{"compound": "filled skutterudite Fe₄LaP₁₂", "method": "r2SCAN", "remark": "doubtful", "DOS near EF (about ±0.4 eV) [states/eV per atom]": 0.296}
{"compound": "MoP", "space_group": "P-6m2", "method": "r2SCAN", "frequency of the lowest Γ-point optical mode (negative values denote imaginary frequencies) [cm⁻¹]": 397.2}
{"compound": "Sn₄CuAg₁₁", "space_group": "Pmm2", "system": "+1.2% equibiaxial strain in (001)", "method": "PET-MAD-S 1.6 (machine-learned potential)", "strain-induced change in total energy [meV atom⁻¹]": 1.466, "average in-plane normal stress (+ tensile, − compressive) [GPa]": 1.031}
{"compound": "In₄TeSeS₂", "system": "2D slab, +2% in-plane uniaxial strain perpendicular to the shortest lattice vector", "method": "PBE", "orientationally averaged effective hole mass (harmonic average) [m_e]": 0.281, "strain-induced change in total energy [meV atom⁻¹]": 1.596, "uniaxial membrane stress (negative in compression) [N/m]": 0.898}
{"compound": "WSiC₂", "space_group": "P3m1", "method": "PBE+SOC", "DOS near EF (about ±0.2 eV) [states/eV per atom]": 0.324}
{"compound": "Ge4AlInN2", "space_group": "P-6m2", "method": "PBEsol", "mean atomic volume [Å3/atom]": 17.0}
{"compound": "rock-salt TiN", "space_group": "Fm-3m", "method": "LDA", "ΔHf [eV per atom]": -2.19, "lab value": "formation enthalpy -336 kJ/mol (NaCl type, 298 K)"}
{"compound": "FeN", "space_group": "Fm-3m", "method": "PBE", "remark": "not the ground state; doubtful", "ρ [g cm⁻³]": 7.029, "mean NN distance [Å]": 2.021, "lattice constant a [Å]": 4.041, "Fe-site bond length averaged over the 6 nearest neighbours [Å]": 2.021}
{"compound": "FeNiCsF₆", "space_group": "Imma", "method": "PBE+U", "lattice constant a [Å]": 7.376, "lattice constant b [Å]": 7.487, "unit cell dimension c [Å]": 10.51}
{"compound": "Al₂NiRu", "space_group": "P4mm", "system": "+1% uniaxial deformation along [001]", "method": "SevenNet-l3i5 (machine-learned potential)", "strain-induced change in total energy [meV atom⁻¹]": 0.607, "uniaxial stress σ (positive in tension) [GPa]": 1.481}
{"compound": "HfFe₂BaO₆", "space_group": "P4/mmm", "system": "cell parameters taken from BaAl₂HfO₆", "method": "PBE", "DOS near EF (about ±0.2 eV) [states/eV per atom]": 0.539, "electron spin polarization in an energy window around EF [%]": -56.59, "maximum spin magnetic moment on a single atom [Bohr magnetons]": 1.757}
{"compound": "HfGe₂TiO₈", "space_group": "C2/m", "system": "+1% equibiaxial strain in (010)", "method": "GLLB-SC", "conduction-band effective mass [m_e]": 0.56}
{"compound": "wurtzite AlSb", "method": "PET-OMAD-S (machine-learned potential)", "mean atomic volume [Å3/atom]": 29.1, "lab value": "AlSb (F-43m): volume 28.86 Å³/atom (diffraction)"}
{"compound": "NiNd₂O₄", "space_group": "I4/mmm", "method": "PBE", "electron spin polarization in an energy window around EF [%]": 87.81, "maximum spin magnetic moment on a single atom [Bohr magnetons]": 2.739, "lab value": "NiNd2O4 (low-temperature tetragonal (LTT) Ruddlesden-Popper, P42/ncm): ordered moment 3.2 μB (powder, for Nd, 1.5 K, earlier experiment)"}
{"compound": "SnSiO₄", "space_group": "I4₁md", "method": "MACE-MPA-0 (machine-learned potential)", "ΔHf [eV per atom]": -2.18}
{"compound": "B1 LiCl", "method": "HSE06", "calculated electronic band gap [eV]": 7.54, "lab value": "band gap 9.5 eV (rock-salt, approximate)"}